First-principles data

At the PET-OMat-S (machine-learned potential) level, GaAlO$_{3}$ (space group Cm) (+1% biaxial strain in the (100) plane) shows a volume of 10 Å³/atom.

At the PBE level, Ti2CdPb (space group P4/mmm) shows a volume of 20 Å³/atom.

According to EAM (force field), L10 CoPt has a volume of 13 Å³/atom. When CoPt (P4/mmm) is measured, the volume is 13.34 Å³/atom (diffraction).

At the r2SCAN level, hexagonal Na$_{3}$Sb (-0.75% biaxial strain in the (0001) plane) shows a volume of 29 Å³/atom. As measured, unstrained Na3Sb (P63/mmc) has a volume of 29.48 Å³/atom (diffraction).

According to MACE-MPA-0 (machine-learned potential), Ca3Ti2SnO9 (space group P4/mmm) has a volume of 12 Å³/atom.

According to PBEsol, Sr2TiNbO6 (space group P4/mmm) (+1.5% biaxial strain in the (001) plane) has a volume of 13 Å³/atom.

According to PBEsol, PbGe$_{7}$ (space group P3m1) (at 1 GPa) has a volume of 24 Å³/atom.

At the AM05 level, PtSi (space group P2$_{1}$3) shows a volume of 15 Å³/atom. In experiments on PtSi (Pnma), the volume is 14.95 Å³/atom (diffraction).

According to PET-MAD-S 1.6 (machine-learned potential), rock-salt HfC (space group Fm-3m) has a volume of 13 Å³/atom.

According to rigid-ion Morse (force field), Sr$_{3}$ZrTi$_{2}$O$_{9}$ (space group P-3m1) (+1.5% biaxial strain in the (11-20) plane) has a volume of 13 Å³/atom.

According to PET-OMAD-S (machine-learned potential), ZnSnN2 (space group R3m) (+2% biaxial strain in the (0001) plane) has a volume of 14 Å³/atom.

At the PET-OMAD-S (machine-learned potential) level, Au$_{5}$Ag (space group P2/m) (+1.2% biaxial strain in the (001) plane) shows a volume of 17 Å³/atom.

According to GFN1-xTB (tight binding), c-BP (-2.4% biaxial strain in the (110) plane) has a volume of 12 Å³/atom. Measurements on unstrained BP (F-43m) find a volume of 11.68 Å³/atom (diffraction).

According to PBE+D3(BJ), Sn$_{5}$ZnO$_{6}$ (space group Pmm2) (-1% uniaxial strain along [010]) has a volume of 17 Å³/atom.

According to PBE, Sr$_{2}$PtTeO$_{6}$ (space group I4/m) (-1.5% biaxial strain in the (100) plane) has a volume of 14 Å³/atom.

According to rev-vdW-DF2, In (space group Fm-3m) has a volume of 27 Å³/atom. In the lab, In (I4/mmm) shows a volume of 26.14 Å³/atom (diffraction).

According to SevenNet-l3i5 (machine-learned potential), PbHfO3 (space group P4mm) has a volume of 15 Å³/atom. Experiment gives PbHfO3 (Pbam) a volume of 14.10 Å³/atom (100 K, diffraction).

At the PBE level, cubic K$_{2}$TeCl$_{6}$ shows a volume of 31 Å³/atom. Measurements on K2TeCl6 (Fm-3m) find a volume of 28.96 Å³/atom (diffraction).

According to PBE, Na$_{2}$AgF$_{4}$ (space group Cmmm) has a volume of 16 Å³/atom.

According to PBEsol, MgCdZn$_{4}$O$_{6}$ (space group Cm) has a volume of 12 Å³/atom.

At the PET-OMat-S (machine-learned potential) level, MnS (space group I-4m2) (-1.5% biaxial strain in the (001) plane) shows a volume of 22 Å³/atom. In experiments on unstrained MnS (F-43m), the volume is 21.95 Å³/atom (diffraction).

According to PET-OMat-S (machine-learned potential), double perovskite Sr$_{2}$GaTaO$_{6}$ (space group Fm-3m) has a volume of 13 Å³/atom. Measurements on Sr2GaTaO6 (I4/m) find a volume of 12.27 Å³/atom (298 K, diffraction).

According to PET-OMat-S+D3(BJ) (machine-learned potential), SrGaGeH (space group P3m1) (-2% biaxial strain in the (10-10) plane) has a volume of 18 Å³/atom.

At the PBEsol level, Sc$_{2}$InAl$_{2}$N$_{5}$ (space group Immm) (at 6 GPa) shows a volume of 10 Å³/atom.

According to r2SCAN, Cd$_{5}$S$_{3}$Se$_{2}$ (space group R3m) has a volume of 27 Å³/atom.

At the PET-MAD-S 1.6 (machine-learned potential) level, NbMoCN (space group P3m1) (+1.5% uniaxial strain along [0001]) shows a volume of 11 Å³/atom.

At the PBEsol+U level, cubic perovskite BaTiO$_{3}$ (+3% biaxial strain in the (001) plane) shows a volume of 13 Å³/atom. As measured, unstrained BaTiO3 (Pm-3m) has a volume of 12.86 Å³/atom (diffraction).

According to PBEsol, Pb3Ge5 (space group Pm) has a volume of 29 Å³/atom.

According to rev-vdW-DF2, PbCdSSe (space group Amm2) has a volume of 25 Å³/atom.

At the PBE level, Au$_{3}$Bi$_{3}$In$_{2}$Sn (space group P3m1) shows a volume of 27 Å³/atom.

According to PBE, Si$_{3}$P$_{4}$ (space group P6$_{3}$/m) (at 1.5 GPa) has a volume of 21 Å³/atom.

At the PBEsol level, LaYO3 (space group P3m1) (+3% uniaxial strain along [11-20]) shows a volume of 15 Å³/atom.